| Formula | Space group | Case | Functional | Remark | Result | experiment |
|---|---|---|---|---|---|---|
| La3ScGe3 | No. 161 | - | r2SCAN | - | theoretical density 5.93 g/cm3; E_hull (compound itself excluded from the hull) 69 meV atom⁻¹; crystal binding energy relative to isolated atoms 4.82 eV atom⁻¹; N(EF) 0.03 per eV per atom | - |
| CaMgO2 | C2/c | - | r2SCAN+U | - | theoretical band gap 4.90 eV | - |
| SrRuSi | No. 129 | - | r2SCAN | - | theoretical density 4.70 g/cm3; crystal binding energy relative to isolated atoms 4.90 eV atom⁻¹; N(EF) 0.281 per eV per atom | - |
| MgInSiN3 | No. 4 | - | r2SCAN | - | theoretical density 4.76 g/cm3; E_hull (compound itself excluded from the hull) 57 meV atom⁻¹; crystal binding energy relative to isolated atoms 4.75 eV atom⁻¹ | - |
| AgHf2O3(BO3) | P21/m | - | r2SCAN | - | magnetic moment 0.00 μ_B/atom | - |
| Co2MnO3 | Imm2 | - | r2SCAN+U | - | heat of formation -1.48 eV atom⁻¹ | - |
| SiTeS | No. 9 | light: 450, lifetime: 1, gap: HSE06, bands: semilocal | HSE06, with r2SCAN's spin-orbit correction | - | theoretical cell absorber Eg 2.40 eV | - |
| Fe13Co2Rh5 | No. 139 | (001)-oriented surface | r2SCAN | - | surface formation energy 2.67 J m-2 | - |
| V5Si3 (pentavanadium trisilicide) | No. 193 | - | PBEsol | - | volume per atom 12.9 A^3/atom | V5Si3 (I4/mcm): volume = 13.21 Å³/atom (diffraction) |
| AgTaSb2Te6 | No. 164 | - | r2SCAN+rVV10 | the magnetic order is undecided | magnetic moment 0.09 μ_B/atom | - |
| LiCo3C | No. 221 | double counting: fixed, bands: pbesol, kelvin: 600 | PBEsol+DMFT at 600 K with a fixed double counting, paramagnetic | - | DMFT gap in the paramagnetic phase 0.0 eV; DFT+DMFT mass enhancement factor 2.65; electronic specific heat coefficient γ per formula unit from dynamical mean-field theory 72.9 mJ/(mol K²); largest long-lived local moment along one axis in paramagnetic DMFT 0.66 Bohr magnetons; largest DMFT instantaneous on-site magnetic moment (z component) 1.53 Bohr magnetons | - |
| ZnGa6PbAs8 | No. 216 | (210)-oriented surface | r2SCAN | - | surface formation energy 0.85 J m-2 | - |
| LaTiGe3 | No. 194 | - | r2SCAN | - | magnetic moment 0.00 μ_B/atom | - |
| V3Sn | No. 223 | (210)-oriented surface | r2SCAN | - | electron work function 4.26 eV | - |
| VNi2 | Cmcm | - | r2SCAN | - | magnetic moment 0.00 μ_B/atom | - |
| LaTiN2 | No. 129 | (001)-oriented surface | PBEsol | - | electron work function 2.71 eV | - |